Simulation summary

hcp Zn (P6_3/mmc), pressurized to 15 GPa; PBEsol; volume: 12 Å³ per atom [experimental value: Zn (P63/mmc) at ambient pressure: volume 15.21 Å³/atom (diffraction)]
Pd (Fm-3m); GFN1-xTB (tight binding); volume: 16 Å³ per atom [experimental value: volume 14.71 Å³/atom (diffraction)]
AuAg2In (P-3m1); PET-OMAD-S (machine-learned potential); volume: 18 Å³ per atom
CsRb3Cl4 (Pm-3m); PBEsol; volume: 37 Å³ per atom
Na2O (Fm-3m); LDA; volume: 13 Å³ per atom [experimental value: volume 14.25 Å³/atom (diffraction)]
face-centered cubic Hf; PBE; volume: 23 Å³ per atom [experimental value: Hf (P63/mmc): volume 22.38 Å³/atom (diffraction)]
HfNiGe (F-43m); PET-OMat-S (machine-learned potential); volume: 17 Å³ per atom
β-CoAl, biaxially strained by +0.75% in the (111) plane; BLYP; volume: 12 Å³ per atom
CaAl2C2 (P-3m1); r²SCAN; volume: 13 Å³ per atom
zinc-blende BN, biaxially strained by +1% in the (001) plane; PBEsol; volume: 6 Å³ per atom [experimental value: unstrained BN (F-43m): volume 5.91 Å³/atom (diffraction)]
HgAlGaS4 (I-4); PET-OMAD-S (machine-learned potential); volume: 22 Å³ per atom
rock-salt TiC (Fm-3m), -1.5% uniaxial strain along [111]; GFN1-xTB (tight binding); volume: 10 Å³ per atom [experimental value: unstrained TiC (Fm-3m): volume 10.13 Å³/atom (diffraction)]
SnP3 (R-3m); r²SCAN; volume: 21 Å³ per atom [experimental value: volume 20.65 Å³/atom (diffraction)]
wurtzite CdS (P63mc), +1.5% biaxial strain in the (0001) plane; Stillinger-Weber (force field); volume: 25 Å³ per atom [experimental value: unstrained CdS (P63mc): volume 25.12 Å³/atom (diffraction)]
BaSi (Cmcm); PBEsol; volume: 30 Å³ per atom [experimental value: volume 30.97 Å³/atom (diffraction)]
B3 AlAs, pressurized to 2 GPa; PBE+rVV10L; volume: 23 Å³ per atom [experimental value: AlAs (F-43m) at ambient pressure: volume 22.67 Å³/atom (diffraction)]